First-principles data

Within hybrid DFT (HSE06), orthorhombic Ba2SiO4 (Pnma) is found to have a theoretical VBM–CBM gap of 6.4 eV.
Within AM05, rutile zinc(II) fluoride is found to have a length of lattice vector a of 4.743 angstrom and a length of lattice vector c of 3.134 angstrom. Experimentally, ZnF2 (P42/mnm) has a = 4.7, c = 3.13 Å (rutile).
orthorhombic disilver chromate was studied in DFT (PBE), where its length of lattice vector a equals 10.286 angstrom, its lattice parameter b equals 7.006 angstrom and its length of lattice vector c equals 5.651 angstrom. As measured, Ag2CrO4 (Pnma) has a = 10.063, b = 7.029, c = 5.54 Å (diffraction, on the paper's own axes).
Within r2SCANh, La3Te4 (I-43d) is found to have a theoretical VBM–CBM gap of 0.0 eV.